Simulation summary

According to r²SCAN, Mn6RhGa (space group P4/mmm) has a computed band gap of 0.0 eV.
According to HSE06, tetragonal VCu2RbO5 (space group P4mm) has a computed band gap of 2.9 eV.
According to HSE06, LiTlMgTe2 (space group I-4m2) has a computed band gap of 2.2 eV.
At the HSE06 level, rhombohedral Zr3Ca2Li5N7 (space group R3m) shows a computed band gap of 1.6 eV.
According to r²SCAN, orthorhombic Zn2PtY (space group Pmma) has a computed band gap of 0.0 eV.
According to HSE06, monoclinic BeK2S2 (space group P2_1/c) has a computed band gap of 3.9 eV.
According to DD-r2SCANH with spin-orbit coupling, trigonal Mo2LuCsO8 (space group P-3m1) has a computed band gap of 7.8 eV.
At the HSE06 level, orthorhombic BiTlF4 (space group Pmc2_1) shows a computed band gap of 4.9 eV.
According to HSE06, tetragonal ThBi2O4Se (space group P4/mmm) has a computed band gap of 0.8 eV.
At the r²SCAN level, Sc2Mn3Si (space group P63/mmc) shows a computed band gap of 0.0 eV.
At the r²SCAN level, tetragonal In5AgSe8 (space group P-42m) shows a computed band gap of 0.6 eV. When it is measured, the band gap is 1.1 eV (polycrystal, UV-vis absorption edge).
According to r²SCAN, Hf3Ta2Ge3C (space group P63/mcm) has a computed band gap of 0.0 eV.
According to HSE06, cubic UScBa2O6 (space group Fm-3m) has a computed band gap of 3.9 eV.
According to optB86b-vdW, tetragonal PbSrSb2 (space group P4/mmm) has a computed band gap of 0.0 eV.
At the HSE06 level, MgAl2S4 (space group I-4) shows a computed band gap of 4.4 eV. In experiments on MgAl2S4 (Pnma), the band gap is 4.33 eV (single crystal, 13 K, optical absorption).
According to r²SCAN, monoclinic ReMgO4 (space group C2/m) has a computed band gap of 1.6 eV.
At the GW (G₀W₀@r2SCAN) level, fergusonite LuNbO4 (space group C2/c) shows a computed band gap of 5.7 eV.
According to HSE06, trigonal Y2GeIBr (space group P3m1) has a computed band gap of 0.5 eV.
At the HSE06 level, monoclinic BiLiO2 (space group Cc) shows a computed band gap of 1.9 eV.
At the r²SCAN level, hexagonal Al3Au2AgLu3 (space group P-62m) shows a computed band gap of 0.0 eV.
According to r²SCAN, Lu3Au3Sb4 (space group I-43d) has a computed band gap of 0.8 eV.
At the HSE06 level, CsCdAlTe3 (space group C2221) shows a computed band gap of 2.7 eV.
According to HSEsol, RbPb2ClF4 (space group P4/mmm) has a computed band gap of 3.7 eV.
According to HSE06, Li2PtO3 (space group C2/m) has a computed band gap of 3.7 eV. When it is measured, the band gap is 2.3 eV (UV-visible reflectance).